Computed values

Bi2STe2 (space group R3m, no. 160), at 1.5 GPa
functional: PBE+D3(BJ)
lattice constant a: 4.228 Å
lattice parameter c: 28.51 Å
crystallographic density D_x: 7.962 g cm⁻³
average nearest-neighbor distance: 2.952 Å
shortest Te nearest-neighbour distance: 3.014 Å
longest Te–X distance (X = first-shell neighbor): 3.256 Å
experiment: Bi2STe2 (tetradymite, R-3m) at ambient pressure: density 7.332 g/cm³ (natural mineral)

IrNiGe2 (space group Pmn21), -2% biaxial strain in the (001) plane
functional: GGA-PBEsol
lattice constant a: 3.511 Å
cell length b: 5.225 Å
lattice parameter c: 6.187 Å
crystallographic density D_x: 11.59 g cm⁻³
average nearest-neighbor distance: 2.396 Å
shortest Ge nearest-neighbour distance: 2.391 Å

NbWSn2Se8 (space group P3m1, no. 156), at 6 GPa
functional: rev-vdW-DF2
lattice constant a: 3.492 Å
lattice parameter c: 23.75 Å
crystallographic density D_x: 7.587 g cm⁻³
average nearest-neighbor distance: 2.641 Å

thortveitite-type In2Ge2O7 (space group C2/m), at 10 GPa
functional: GGA-PBEsol
lattice constant a: 6.588 Å
cell length b: 8.481 Å
lattice parameter c: 4.863 Å
crystallographic density D_x: 6.052 g cm⁻³
average nearest-neighbor distance: 1.799 Å
shortest Ge nearest-neighbour distance: 1.721 Å
experiment: In2Ge2O7 (C2/m): a = 6.647, b = 8.773, c = 4.918 Å (300 K, X-ray diffraction, on the paper's own axes)

triiron tetraselenide (space group C2/m, no. 12), no spin
functional: GGA-PBEsol
remark: doubtful
lattice constant a: 11.51 Å
cell length b: 3.491 Å
lattice parameter c: 5.937 Å
crystallographic density D_x: 7.661 g cm⁻³
experiment: Fe3Se4 (C2/m): b = 3.54 Å (diffraction, on the paper's own axes); Fe3Se4 (monoclinic, pseudo NiAs type, C2/m): density 6.52 g/cm³ (powder, 293 K, X-ray density from cell, neutron diffraction)

zirconium(IV) telluride (space group P-3m1, no. 164), -2% biaxial strain in the (0001) plane
functional: PBE+D3(BJ)
lattice constant a: 3.786 Å
lattice parameter c: 6.579 Å
crystallographic density D_x: 7.042 g cm⁻³
average nearest-neighbor distance: 2.869 Å
shortest Te nearest-neighbour distance: 2.869 Å
longest Te–X distance (X = first-shell neighbor): 2.869 Å
experiment: unstrained ZrTe2 (P-3m1): a = 3.945, c = 6.624 Å, density 6.38 g/cm³

PtAu (space group Pm, no. 6)
functional: GGA-PBEsol
lattice constant a: 5.632 Å
cell length b: 4.010 Å
lattice parameter c: 6.260 Å
crystallographic density D_x: 20.46 g cm⁻³
average nearest-neighbor distance: 2.785 Å
lattice angle β of the conventional cell: 115.8 deg

GaAlSb2 (space group R3m, no. 160), +2% biaxial strain in the (0001) plane
functional: GGA-PBEsol
lattice constant a: 4.430 Å
lattice parameter c: 21.05 Å
crystallographic density D_x: 4.737 g cm⁻³
average nearest-neighbor distance: 2.665 Å
shortest Ga nearest-neighbour distance: 2.657 Å
longest Ga–X distance (X = first-shell neighbor): 2.692 Å

Cd3Zn3P4 (space group P-42m, no. 111)
functional: GGA-PBE
lattice constant a: 5.999 Å
lattice parameter c: 5.988 Å
crystallographic density D_x: 5.066 g cm⁻³
average nearest-neighbor distance: 2.548 Å

V5NiO9F3 (space group Cm, no. 8)
functional: PBE+U
lattice constant a: 6.886 Å
cell length b: 6.458 Å
lattice parameter c: 8.899 Å
lattice angle β of the conventional cell: 90.00 deg

DyFe8Co4 (space group I4/mmm)
functional: GGA-PBE
lattice constant a: 8.395 Å
lattice parameter c: 4.660 Å

zirconium pentatelluride, two-dimensional crystal
functional: GGA-PBE
lattice constant a: 4.040 Å
cell length b: 13.79 Å
average nearest-neighbor distance: 2.898 Å
separation of the outermost nuclei along the surface normal: 5.362 Å
shortest Zr nearest-neighbour distance: 2.968 Å
longest Zr–X distance (X = first-shell neighbor): 3.007 Å